Computed values

formula & space group & case & theory & remark & result & observed \\
\hline
rock-salt VC & Fm-3m & (001) surface, 6.2 Å film & revPBE & - & density of states within about 0.2 eV of the Fermi level 0.576 states/eV per atom & - \\
γ-CuI & F-43m & Se substituting for I, 1 in 16 & DFT-PBE & - & lattice constant a 6.074 Å; mean distance from the doped site to its 4 nearest neighbours 2.349 Å; change in volume per atom -1.747 % & - \\
tetragonal AlBP$_2$ & P$\bar{4}$m2 & neutral B$_\text{i}$, 32-atom simulation cell & DFT-r2SCAN & - & calculated gap between filled and empty levels 0.199 eV & - \\
Nb2SeS3Br4 & Cm & sheet, 2 layers & PBE+D3(BJ) & - & cleavage energy 0.29 J/m2 & - \\
monoclinic InGaO3 & C2/m & (100) surface, 19.1 Å film & DFT (LDA) & - & electron affinity 5.33 eV & - \\
rock-salt LiBr & Fm-3m & (001) surface, 8.1 Å film & DFT (LDA) & - & ionization energy 6.70 eV & - \\
rhombohedral Ga$_5$P$_4$As & R3m & - & DFT-PBE & - & hole mass (harmonic mean over directions) 0.184 m_e & - \\
MgCuAl$_2$ & - & (001) thin film, ≈14 Å thick, Al → Ti substitution at the outermost Al sites & DFT-PBEsol & - & density of states within about 0.2 eV of the Fermi level 0.576 states/eV per atom; spin polarisation near the Fermi level 43.87 %; largest spin moment on one atom 0.967 μB & - \\
monoclinic Pt$_3$NiSi$_4$ & P2$_1$/m & (010) surface, slab thickness = 3.5 Å & r2SCAN+rVV10 & doubtful: it includes the strain energy of another functional's geometry & surface energy 1.55 J/m2 & - \\
monoclinic Sb$_4$S$_3$Te$_3$ & Cm & ultrathin sheet, 1 monolayer & DFT-r2SCAN & - & calculated smallest direct gap 1.158 eV & - \\
hexagonal VMoN$_2$ & P$\bar{6}$m2 & (11$\bar{2}$0) surface, slab thickness = 8.5 Å & DFT-PBE & - & work function 4.28 eV & - \\
beta-Sn & I4$_1$/amd & (101) surface, slab thickness = 17.0 Å & PET-OMAD-S (machine-learned potential) & - & surface energy 0.46 J/m2 & Sn (I41/amd): mean surface energy 0.685 J/m² (solid-vapour, at the melting point) \\
orthorhombic Y$_3$InN$_4$ & Pmmm & - & PET-OMAD-S (machine-learned potential) & - & formation energy -1.36 eV/atom & - \\
cubic Fe$_3$Ge & Pm$\bar{3}$m & (111) surface, slab thickness = 4.2 Å & DFT-PBEsol & - & density of states within about 0.2 eV of the Fermi level 1.121 states/eV per atom; spin polarisation near the Fermi level -51.10 %; largest spin moment on one atom 2.274 μB & - \\
rhombohedral Hf$_3$Se$_5$Te & R3 & ultrathin sheet, 1 monolayer & DFT (LDA) & - & ionization energy 5.43 eV & - \\
rock-salt KCl & Fm$\bar{3}$m & - & DFT-PBEsol & - & volume 30.4 Å³/atom & volume 31.08 Å³/atom (298 K, diffraction) \\